InGaAlN3 (Cm, monoclinic), biaxially strained by +3% in the (001) plane by HSE06@PBE -> theoretical smallest direct gap 2.156 eV
CaTiO3 (R3m, rhombohedral) by HSE03 -> theoretical smallest direct gap 4.211 eV [observed: CaTiO3 (orthorhombic perovskite, Pnma): smallest direct gap 3.5 eV (Gamma-Gamma, approximate)]
tetragonal perovskite PbTiO3, biaxially strained by +0.8% in the (001) plane by GW (G₀W₀@PBE) -> theoretical smallest direct gap 3.741 eV
wurtzite SnC (P63mc, hexagonal), biaxially strained by +1.5% in the (0001) plane by GW (G₀W₀@PBE) -> theoretical smallest direct gap 1.107 eV
h-BN, at p = 3 GPa by DFT-LDA -> theoretical smallest direct gap 3.141 eV [observed: BN (hexagonal (h-BN), P63/mmc): smallest direct gap 6.4 eV (film, 300 K, photocurrent spectroscopy)]
InBr, sheet by HSE -> theoretical smallest direct gap 3.110 eV
MnPSe3 (R-3, rhombohedral) by DFT-LDA -> theoretical smallest direct gap 0.495 eV [observed: band gap 2.5 eV]
PbB2GeO6 (R-3, rhombohedral) by GGA-PBE -> theoretical smallest direct gap 4.056 eV
W2MoO9 (Cmmm, orthorhombic), at p = 7.5 GPa by HSE06@PBE -> theoretical smallest direct gap 2.637 eV
ordered PbSe0.5Te0.5 (P3m1, trigonal) by GGA-PBE -> theoretical smallest direct gap 1.126 eV [observed: PbSe0.5Te0.5 (alloy, Fm-3m): band gap 0.3 eV (300 K, optical gap)]
rock-salt CaS (Fm-3m, cubic), +2.25% shear, axes [110] and [001] by GW (G₀W₀@PBE) -> theoretical smallest direct gap 5.009 eV [observed: unstrained CaS (NaCl type, Fm-3m): smallest direct gap 5.34 eV (single crystal, 2 K, direct gap at X point)]
InB7N8 (Cmm2, orthorhombic) by HSE -> theoretical smallest direct gap 4.018 eV
TiSn2S6, sheet by GGA-PBE -> theoretical smallest direct gap 0.950 eV
rhombohedral Bi2Se3 (R-3m), +1.6% biaxial strain in the (0001) plane by PBE+D3(BJ) (remark: doubtful: the gap is so narrow that the bands may be crossed or inverted) -> theoretical smallest direct gap 0.076 eV [observed: unstrained Bi2Se3 (tetradymite, R-3m): band gap 0.27 eV (298 K)]
SnS2, sheet, +1.5% biaxial strain in its plane by DFT-LDA -> theoretical smallest direct gap 1.749 eV
YSc2GaN4 (C2/m, monoclinic) by GGA-PBEsol -> theoretical smallest direct gap 1.087 eV